formula; symmetry; system; theory; remark; computed E_g^dir [eV]; experimental value
tetragonal calcium zirconium hafnium oxide (Ca2ZrHfO6); I4/m; -; PBEsol0; -; 6.204; -
monoclinic Ge5STe4; Cm; (001) in-plane biaxial strain of +2.4%; r²SCAN; -; 0.838; -
trigonal Ge5Si; P3m1; -; HSE06; -; 0.948; -
orthorhombic thallium gallium aluminum phosphide (TlGaAlP3); Imm2; -; HSE06@PBE; -; 1.621; -
tin diselenide; -; sheet; LDA; -; 1.109; -
rhombohedral LiHNb2O6; R3; -; PBE0@PBE; -; 5.809; -
fluorite cadmium fluoride; -; (001) in-plane biaxial strain of -2.4%; HSE06@PBE; -; 5.574; unstrained CdF2 (Fm-3m): smallest direct gap 8.7 eV
AlB7N8; Fmm2; -; rev-vdW-DF2; -; 3.678; -
wurtzite InN; P63mc; -; LAK; -; 0.236; band gap 0.7 eV (wurtzite, 298 K, approximate)
InAlSb2; R3m; -3% uniaxial strain along [0001], other dimensions held; PBE0@PBE; -; 1.545; -
trigonal indium aluminum arsenide (InAl2As3); P3m1; (0001) in-plane biaxial strain of -3%; revPBE+D3(BJ); -; 0.971; -
rhombohedral bismuth aluminum oxide (BiAlO3); R-3; P = 4.5 GPa; HSE06; -; 4.184; -
cubic tricobalt tetroxide; -; -; PBEsol; -; 0.195; -
orthorhombic Cs2Pb2ClBr5; Fmm2; (010) in-plane biaxial strain of -0.8%; rev-vdW-DF2; -; 1.723; -
trigonal gallium aluminum antimonide (GaAlSb2); P3m1; -; PBE0; -; 1.258; -
trigonal InGa3Te2Se2; P3m1; +1% uniaxial deformation along [0001]; PBE+D3; doubtful: the gap is so narrow that the bands may be crossed or inverted; 0.179; -
tetragonal thallium gallium telluride; I4/mcm; -; HSE06@PBE; -; 0.920; -
orthorhombic SbNbO4; Cmmm; -; HSE03; -; 1.028; SbNbO4 (Pna21): band gap 3.1 eV (powder, diffuse reflectance)
InGaAsP; Pmn21; -; HSE06@PBE; -; 1.250; -
rhombohedral scandium gallium oxide (ScGa3O6); R3; -; mBJ; -; 5.573; -
orthorhombic HZO; Cmmm; -; PBE; -; 3.663; -
AuGaO3; C2/c; -; HSE06@PBE; -; 3.178; -
trigonal scandium aluminum nitride (ScAlN2); P3m1; uniaxial strain ∥ [11-20]: -3.6%, transverse dimensions constant; HSEsol; -; 4.462; -
rhombohedral yttrium indium nitride (YInN2); R-3m; -; GW (G0W0 from PBE); -; 2.597; -